DFT results

| Formula | Space group | System | Method | Volume [Å³ per atom] | measured |
|---|---|---|---|---|---|
| purple plague (AuAl2) | Fm-3m | uniaxial strain ∥ [111]: +1% | EAM (force field) | 20 | unstrained AuAl2 (Fm-3m): volume = 18.00 Å³/atom (diffraction) |
| rhombohedral In5Al2P2As5 | R3m | uniaxial strain ∥ [0001]: +1% | MACE-MPA-0 (machine-learned potential) | 27 | - |